Calculated properties

Rb3Zn4As4Br (P4/mmm) was studied in r2SCAN meta-GGA, where its intrinsic resistivity at 300 K equals 33.4 micro-ohm cm.
monoclinic Bi₂O₂(TeO₃) (Cm) was studied in HSE06 with spin-orbit coupling, where its HSE06 single-axis weight of the spin polarisation at the bottom of the conduction band equals 58 %, its CBM spin splitting (HSE06) equals 55 meV, its HSE06+SOC band gap equals 2.74 eV, its proportion of spin along one axis at the top of the valence band (HSE06 functional) equals 86 %, its HSE06 spin splitting at the valence band maximum equals 4 meV and its HSE06 linear spin-splitting constant α_VBM equals 0.09 eV Å. In experiments on Bi2O2(TeO3) (Aem2), the band gap is 3.21 eV.
monoclinic MgSi (P2₁/m) was studied in phonons alone in r2SCAN, at 300 K, where its r2SCAN electron mean free path at room temperature, including any spin-orbit correction equals 8.9 nm and its intrinsic (phonon-limited) resistivity ρ at room temperature equals 38.28 micro-ohm cm.
trigonal Mn₆Sb₂S₉ (P3̄1m) was studied in HSE06 hybrid DFT, where its computed band gap Eg equals 1.93 eV.
rhombohedral BiGaO₃ (R3c) was studied in HSE06 hybrid DFT, where its computed lowest direct bandgap equals 4.57 eV, its bandgap calculated with spin–orbit coupling (SOC) equals 4.03 eV, its density equals 8.89 g cm⁻³ and its energy above the convex hull of competing phases equals 74 meV atom⁻¹.
Within r2SCAN meta-GGA, tetragonal Na₄RuSi (P4/nmm) is found to have a width of the hyperbolic energy window of 0.00 eV, a chroma C* of 15, a lightness in CIE L*a*b* colour space of 78, a CIELAB a* of 8, a b* component in CIE L*a*b* color space of 12 and a minimum plasma energy over polarizations of 2.53 eV.
rhombohedral Mg₃Ti₄N₇ (R3) was studied in r2SCAN meta-GGA, where its ΔHf equals -1.61 eV per atom.
Within r2SCAN meta-GGA, orthorhombic BaFe₂OS₂ (Pmmn) is found to have a cell volume per atom of 20.3 Å3/atom.
orthorhombic CaGdTiNbO₇ (Imma) was studied in r2SCAN with the gap of HSE06, with independent particles, where its imaginary refractive index k of the film at 193 nm equals 1.16 and its n (film, λ = 193 nm) equals 1.79.
Within r2SCAN meta-GGA, monoclinic La₂BiV₂O₈(AsO₄) (C2/c) is found to have a magnetization M of 0.00 μ_B/atom.
tetragonal Be₉Sb₂SiTe₈ (P4̄m2) was studied in r2SCAN+rVV10, where its lattice thermal conductivity along the most conductive direction at room temperature (BTE, r2SCAN) equals 44.87 W m⁻¹ K⁻¹ and its isotope effect P = κ_pure/κ_nat − 1 on the lattice thermal conductivity at room temperature in vdW-corrected r2SCAN equals 56.0 %.
hexagonal KNbS₂ (P6₃/mmc) was studied in the study of doping limits (r2SCAN+rVV10, against HSE06's band edges), where its EF − EV at the p-type doping limit equals -3.03 eV and its n-type doping limit (E_CBM − EF) equals 1.39 eV.
The (110) surface of Cs2CaCdF6 (Fm-3m) was studied in r2SCAN meta-GGA, where its surface energy γ equals 0.59 J/m².
Within r2SCAN meta-GGA, hexagonal MoTc₂C₂ (P6₃/mmc) is found to have a K0 of 360 GPa.
Sb2Se (P-3m1) was studied in Meep, on r2SCAN+D4, where its wire-grid polarizer extinction ratio at 193 nm equals 6.1 dB and its wire grid polarizer transmission (193 nm) equals 21 %.
cubic Ti₂TcRu (Fm3̄m) was studied in r2SCAN meta-GGA, where its K0 equals 222 GPa.
LuSc2Ir3 (Cmmm) (no spin) was studied in r2SCAN meta-GGA, where its G equals 69.9 GPa and its Young's modulus E equals 185 GPa.
orthorhombic ScGaAs₂ (Pmc2₁) was studied in r2SCAN meta-GGA, where its ΔHf equals -0.70 eV per atom.
monoclinic Mg₄InGa₃Sb₄Se₄ (Pm) was studied in r2SCAN+rVV10, where its cell volume per atom equals 28.1 Å3/atom.
trigonal InAl₂BiSb₂ (P3m1) was studied in r2SCAN+rVV10, where its cell volume per atom equals 31.8 Å3/atom.
Within r2SCAN meta-GGA, the (001) surface plane of monoclinic Ca₃Al₂Sb₄ (C2/c) is found to have a surface energy γ of 0.52 J/m².
The (110) surface plane of orthorhombic Zn₆Pd₃O₆(BO₃)₂ (Cmmm) was studied in r2SCAN meta-GGA, where its ionization potential (IP) equals 5.62 eV.
monoclinic Na₂SnNb₃O₉ (C2/c) (no spin) was studied in r2SCAN meta-GGA, where its ΔHf equals -2.52 eV per atom.
The (011) surface plane of orthorhombic NbMo₂C₂ (Cmcm) was studied in DFT (PBEsol), where its surface energy γ equals 2.53 J/m².
CdPo (F-43m) was studied in HSE06 hybrid DFT (remark: without spin-orbit coupling), where its computed band gap Eg equals 0.14 eV.
Within r2SCAN meta-GGA, tetragonal Cu₂In₉N₈ (I4̄m2) is found to have a spectral width of the transparent region above the lowest plasmon frequency of 0.08 eV, a width of the hyperbolic energy window of 0.14 eV, a chroma C* of 5, a lightness in CIE L*a*b* colour space of 60, a CIELAB a* of 1 and a b* component in CIE L*a*b* color space of 5.
Within r2SCAN meta-GGA, the (201̄) surface plane of monoclinic Tb₄Ga₂O₉ (P2₁/c) is found to have a surface energy γ of 1.29 J/m².
Within DFT (PBEsol), hexagonal Tc₆NiSn (P6̄m2) is found to have a ΔHf of 0.11 eV per atom.
Within isotropic Eliashberg theory in r2SCAN, β-SrSi2 (I41/amd) (spin-orbit: if heavy) is found to have an isotropic Eliashberg Tc of 0.3 K. In the lab, it shows a superconducting temperature of 3.1 K.
monoclinic Sc₆O₄Se₅ (C2/m) was studied in r2SCAN+rVV10, where its magnetization M equals 0.00 μ_B/atom.
Within r2SCAN meta-GGA, LiV2O4 (Fd-3m) is found to have a daylight transmittance at a film thickness of 10 nm of 98 %, a plasmonic quality factor −ε1/ε2 at 633 nm of 0.00, a 633 nm reflectivity of 4 %, a polarization contrast in reflectance at 633 nm of 0 points, an average interband ε2 from 800 to 2500 nm of 10.4 and a mean absorption cross section per unit volume of a small sphere in water at wavelengths from 700 to 1350 nm of 19.6 μm² per μm³.
Within r2SCAN meta-GGA, tetragonal HfZrOs₂ (P4/mmm) is found to have a ΔHf of -0.70 eV per atom.